[DFT (PBEsol)] rhombohedral ordered Ga₀.₅Al₀.₅P₀.₅Sb₀.₅ in R3m, +1.5% isotropic strain within the (101̄0) plane: V/N = 24.8 Å3/atom
[DFT-LDA] anatase-type SnO2 in I41/amd: calculated electronic band gap = 1.52 eV [experiment: SnO2 (phase not stated): band gap 3.5 eV (before swift heavy ion irradiation)]
[PET-MAD-S 1.6 (machine-learned potential)] trigonal ordered Hf₀.₅Zr₁.₅MoN₃ in P3̄m1: V/N = 11.6 Å3/atom
[PET-OMAD-S (machine-learned potential)] rhombohedral Mo₆SbS₈ in R3̄: V/N = 17.7 Å3/atom
[r2SCAN meta-GGA] alpha-dilithium oxide, +1.6% isotropic strain within the (111) plane: V/N = 8.4 Å3/atom [experiment: unstrained Li2O (Fm-3m): volume 8.18 Å³/atom (diffraction)]
[PBEsol+D3] MgS in P63mc, -1.5% uniaxial strain along [1-100]: V/N = 22.4 Å3/atom [experiment: unstrained MgS (Fm-3m): volume 17.61 Å³/atom (diffraction)]
[LDA (VWN)] cubic MnRhLi₂ in Fm3̄m, at p = 3 GPa: net magnetization = 1.11 μB per atom
[DFT (PBEsol)] monoclinic ordered MgGe₀.₅Si₀.₅N₂ in Pc: lattice parameter a = 5.086 Å, lattice parameter b = 5.387 Å, unit-cell parameter c = 8.275 Å, calculated density = 3.806 g cm⁻³, average nearest-neighbor distance = 1.843 Å, lattice angle β of the conventional cell = 127.8 deg
[rev-vdW-DF2] rhombohedral SnPb₄SeTe₄ in R3m: heat of formation = -0.41 eV atom⁻¹
[DFT (PBEsol)] Ba2HfZrO6 in P4/mmm, -2.4% biaxial strain in the (110) plane, other dimensions held (remark: without LO-TO splitting): highest optical phonon frequency at Γ = 825 1/cm
[DFT (PBE)] MgCdZn2O4 in Amm2, +1.2% biaxial strain in the (001) plane (remark: doubtful): mean electronic dielectric constant ε∞ = 5.027, static refractive index n(0) averaged over directions = 2.242
[DFT (PBE)] tetragonal SrFeO₂ in P4/mmm, ferromagnetic configuration (remark: doubtful): V/N = 13.5 Å3/atom [experiment: SrFeO2 (P4/mmm): volume 13.84 Å³/atom (diffraction)]
[DFT (PBE)] rhombohedral Zr₃PtS₈ in R3̄m: V/N = 22.8 Å3/atom
[DFT-LDA] hexagonal RbC₈ (rubidium graphite) in P6/mmm, uniaxially strained by -2% along [0001]: V/N = 12.7 Å3/atom
[DFT (PBEsol)] monoclinic CoCu₂Ag₃In₆ in P2/m: electronic density of states near the Fermi level (within about 0.4 eV) = 0.438 states/eV per atom
[SevenNet-0 (machine-learned potential)] HfNbCl6 in Fm-3m: vL (polycrystal) = 4.147 km s⁻¹, polycrystalline shear wave velocity = 2.181 km s⁻¹, Debye characteristic temperature from elastic data = 233.1 K